DFT results

Q: What does HSE06+D3 give for TeP2O6F2 (P-3) (-0.5% biaxial strain in the (0001) plane)?
A: The calculated direct gap E$_{g}$,dir is 5.180 eV, the ΔE vs. the undeformed cell is 0.225 meV atom⁻¹ and the average in-plane stress (tensile positive) is -0.231 GPa.

Task: estimate the B1WC result for orthorhombic Cu$_{2}$InGaSe$_{2}$S$_{2}$ (Fmm2) (-2.25% uniaxial deformation along [010]).
Answer: calculated direct gap E$_{g}$,dir 1.062 eV
When Cu2InGaSe2S2 (alloy, I-42d) is measured, the band gap is 1.56 eV (nanostructure, 295 K, optical absorption).